{"formula": "ordered Y2Hf1.5Zr1.5O9", "sg": "Cm, no. 8", "case": "at 5 GPa", "xc": "BEEF-vdW", "calculated smallest valence-to-conduction band gap at the same k-point [eV]": 3.041}
{"formula": "CsCl-type AgLi", "sg": "Pm-3m, no. 221", "xc": "AM05", "electronic density of states near the Fermi level (within about 0.2 eV) [states/eV per atom]": 0.300, "Fermi-surface average of vF [10⁵ m/s]": 10.07}
{"formula": "Pt7Ge2Si2", "sg": "P3m1, no. 156", "xc": "DFT (LDA)", "electronic density of states near the Fermi level (within about 0.4 eV) [states/eV per atom]": 0.361}
{"formula": "IrTl2SbO8", "sg": "Cmmm, no. 65", "xc": "DFT-PBEsol", "electronic density of states near the Fermi level (within about 0.4 eV) [states/eV per atom]": 0.283, "spin polarization near the Fermi level [%]": 24.98, "largest local magnetic moment (spin contribution) [μB]": 0.668}
{"formula": "Pt5Sn2", "sg": "P4/mmm, no. 123", "case": "+2% uniaxial strain along [110], other dimensions held", "xc": "PET-OMat-S (machine-learned potential)", "strain energy Es [meV atom⁻¹]": 5.573, "longitudinal stress in uniaxial tension (+) or compression (−) [GPa]": 4.710}
{"formula": "NbRu3O8", "sg": "C2/m, no. 12", "case": "+2% biaxial strain in the (001) plane", "xc": "DFT-r2SCAN", "electronic density of states near the Fermi level (within about 0.4 eV) [states/eV per atom]": 0.638, "strain energy Es [meV atom⁻¹]": 6.520, "mean in-plane stress σ∥ (positive = tensile) [GPa]": 5.045}
{"formula": "C10H10Cl2N2Pd", "sg": "C2/m, no. 12", "xc": "r²SCAN+SOC", "calculated smallest valence-to-conduction band gap at the same k-point [eV]": 2.615}
{"formula": "Ru2Co11NiZn2", "sg": "I4/mmm, no. 139", "xc": "DFT-PBEsol", "net magnetization [μB/atom]": 0.75}
{"formula": "V4PbC2As", "sg": "P-6m2, no. 187", "xc": "WC", "electronic density of states near the Fermi level (within about 0.2 eV) [states/eV per atom]": 0.713}
{"formula": "Rh2Cu3Pt3", "sg": "C222, no. 21", "xc": "DFT-PBEsol", "ΔHf [eV/atom]": -0.02}
{"formula": "CaIn2Bi", "sg": "P4/mmm, no. 123", "xc": "sX-LDA", "electronic density of states near the Fermi level (within about 0.2 eV) [states/eV per atom]": 0.419}
{"formula": "Zn3CdHgSeTe4", "sg": "Pm", "case": "+1.5% uniaxial strain along [010]", "xc": "Stillinger-Weber (force field)", "atomic volume [Å^3/atom]": 29.3}
{"formula": "alpha-nitrogen (N)", "case": "at 1.5 GPa", "xc": "HSE12", "remark": "doubtful: the result may owe much to the strain of another method's geometry", "calculated bandgap energy [eV]": 9.84, "measured": "N2 (Pa-3): optical gap 8.5 eV (film, 6 K, VUV absorption)"}
{"formula": "CsY2Br7", "sg": "Cmmm, no. 65", "xc": "DFT-HSE06", "calculated bandgap energy [eV]": 4.09}
{"formula": "Al2CuInO5", "sg": "P3m1", "case": "on the lattice of Sc2CuInO5", "xc": "TASK", "net magnetization [μB/atom]": 0.01}
{"formula": "fluorite NpO2", "xc": "r²SCAN-L", "net magnetization [μB/atom]": 1.00}